LuVAs2Cl2 (Pm), sheet, 1 layer / vdW-DF-C09 (remark: doubtful) / electron affinity 4.97 eV
TiTaSi₄ (Amm2) / PET-OMAD-S (machine-learned potential) / volume 14.2 Å³ per atom
C14 TaCo₂ (P6₃/mmc) / DFT-PBEsol / density of states within about 0.4 eV of the Fermi level 1.422 states/eV per atom
matlockite-type SrFCl (P4/nmm) / SevenNet-l3i5+D3(BJ) (machine-learned potential) / volume 19.8 Å³ per atom; vs measured: volume 19.74 Å³/atom (diffraction)